Calculated properties

| formula | space group | case | theory | result | measured |
|---|---|---|---|---|---|
| trigonal CrTe | P-3m1, #164 | - | r2SCAN+rVV10 | magnetic moment per atom 2.00 μB per atom | CrTe (P63/mmc): saturation moment per atom = 1.25 μB |
| monoclinic PSBr₇ | C2/m, #12 | - | r2SCAN+D4 | theoretical density 2.97 g/cm³; energy above the convex hull of competing phases 79 meV per atom | - |
| triclinic NaReO₄ | P-1, #2 | - | DFT (PBE) | calculated E_g (direct) 4.51 eV | - |
| triclinic AgCuF₅ | P-1, #2 | - | r2SCAN meta-GGA | average volume per atom 14.3 Å³/atom | - |
| tetragonal Sr₂FePtO₆ | P4mm, #99 | - | r2SCAN+U | magnetic moment per atom 0.00 μB per atom | - |
| cubic Tl₂TeCl₆ | Fm-3m, #225 | - | r2SCAN+rVV10 | average volume per atom 27.8 Å³/atom | volume = 28.68 Å³/atom (diffraction) |
| MnAlBr5 | C2/c | - | r2SCAN+U+rVV10 | theoretical density 3.67 g/cm³; energy above the convex hull of competing phases 40 meV per atom | - |
| SrAgTeF | P4/nmm | gap: G0W0, wavelength: 450, thickness: 500 | r2SCAN with independent particles and G0W0's gap | difference in optical absorption threshold between polarizations 1.10 eV; absorption coefficient at 450 nm 2.47 per μm; photovoltaic efficiency limit for an absorber thickness of 500 nm 9.9 %; independent-particle electronic dielectric constant 5.71 | - |
| tetragonal Li₃NbS₄ | I-42m, #121 | - | r2SCANh | magnetic moment per atom 0.00 μB per atom | - |
| Sr2SbI3 | C2/m | - | rev-vdW-DF2 | magnetic moment per atom 0.00 μB per atom | - |
| Ti5InC4 | R3m | - | r2SCAN meta-GGA | average volume per atom 12.2 Å³/atom | - |
| tetragonal NaIr₄CdSi₄ | P4/mmm, #123 | - | r2SCAN meta-GGA | magnetic moment per atom 0.00 μB per atom | - |
| SrO | Pm-3m | - | HSE06 hybrid DFT | calculated E_g (direct) 4.38 eV | SrO (Fm-3m): smallest direct gap = 5.79 eV (at X, at an unstated temperature, by optical measurements, on a single crystal) |
| tetragonal LaAuSb₂ | P4/nmm, #129 | - | r2SCAN+rVV10 | theoretical density 9.23 g/cm³; energy above the convex hull of competing phases 30 meV per atom; E_coh 4.28 eV/atom; D(E_F) 0.24 per eV per atom | - |
| perovskite PrTiO₃ | - | - | DFT (PBE) | ΔE_f -3.11 eV/atom | - |
| tetragonal BaMgTaN₃ | I4mm, #107 | - | HSE06 hybrid DFT | calculated E_g (direct) 2.56 eV | - |
| orthorhombic Lu₂MgTiO₆ | Ibca, #73 | - | r2SCANh | ΔE_f -3.50 eV/atom | - |
| cubic KNiCl₃ | Pm-3m, #221 | - | r2SCAN+U | ΔE_f -1.49 eV/atom | - |
| Li3Fe2InO6 | C2/m | - | r2SCAN+U | average volume per atom 9.8 Å³/atom | - |
| trigonal K₃LuV₂O₈ | P-3m1, #164 | - | HSE06 hybrid DFT | calculated energy band gap 5.00 eV | - |
| tetragonal LaBiOSe₂ | P4/nmm, #129 | - | HSE06+D3 | magnetic moment per atom 0.00 μB per atom | - |
| hexagonal K₃P | P6₃/mmc, #194 | - | HSEsol | calculated E_g (direct) 0.92 eV; theoretical density 1.81 g/cm³; energy above the convex hull of competing phases -10 meV per atom | - |
| cubic Li₂MgSi | F-43m, #216 | - | DFT (PBE) | magnetic moment per atom 0.00 μB per atom | - |
| orthorhombic CsBaPS₄ | Pnma, #62 | - | HSEsol | calculated energy band gap 3.39 eV | - |